[PBEsol] IrCo2 [I4/mcm] (remark: doubtful): magnetic moment = 1.17 μB per atom
[PBEsol] Cu3PAs [P-6m2], at 2 GPa: density of states within about 0.2 eV of the Fermi level = 0.739 states/eV per atom
[PBE+D3(BJ)] BiSb3Te6 [R3m]: density = 6.956 g/cm³, mean distance to the nearest neighbour = 3.049 Å, lattice constant a = 4.302 Å, lattice constant c = 59.87 Å, mean distance from the Te site to its first shell of neighbours = 3.098 Å
[TASK] KMgSb [P4/nmm], -1% biaxial strain in the (001) plane: computed band gap = 2.81 eV
[PET-OMat-S (machine-learned potential)] Ba2AgAuP2 [P-6m2]: lowest optical phonon at the zone centre (negative if imaginary) = 57.29 cm⁻¹
[MACE-MPA-0 (machine-learned potential)] ZrTiV2O8 [Imm2]: lowest optical phonon at the zone centre (negative if imaginary) = -131.3 cm⁻¹
[HSE06] tetragonal HfO2, at 8 GPa: computed smallest direct gap = 6.347 eV; vs lab value: HfO2 (monoclinic, P21/c) at ambient pressure: smallest direct gap 5.61 eV (powder, 300 K, diffuse reflectance)
[PBE] BiNb2SbS4 [P-3m1], -1% biaxial strain in the (0001) plane: density of states within about 0.2 eV of the Fermi level = 0.250 states/eV per atom, energy relative to the unstrained cell = 2.935 meV/atom, mean in-plane stress, positive in tension = -2.050 GPa
[PBEsol] Ag2S [Cmcm], -1.5% uniaxial strain along [100]: volume = 19.6 Å³ per atom; vs lab value: unstrained Ag2S (P21/c): volume 18.93 Å³/atom (diffraction)
[PBEsol] Cd2Mg3Se3Te2 [R3m]: hole mass (harmonic mean over directions) = 0.305 m_e
[MACE-MPA-0 (machine-learned potential)] GaAlO3 [R-3] (remark: without LO-TO splitting): highest zone-center phonon = 689 cm⁻¹
[PET-OMAD-S (machine-learned potential)] ordered Ga0.25Al0.75As [Cm], Cm order with 46% unlike pairs: formation energy = -0.40 eV per atom
[PET-OMat-S (machine-learned potential)] Li4GeSiS6 [Cm]: volume = 20.4 Å³ per atom
[PBEsol] SiGe2N4 [P2_1/m]: shortest distance from N to its first shell of neighbours = 1.734 Å, longest distance from N to its first shell of neighbours = 1.866 Å
[MACE-MPA-0 (machine-learned potential)] BaPbO3 [Imma]: volume = 16.4 Å³ per atom; vs lab value: volume 15.44 Å³/atom (diffraction)
[SevenNet-0+D3(BJ) (machine-learned potential)] In2Ga6Se5S3 [P3m1]: volume = 24.8 Å³ per atom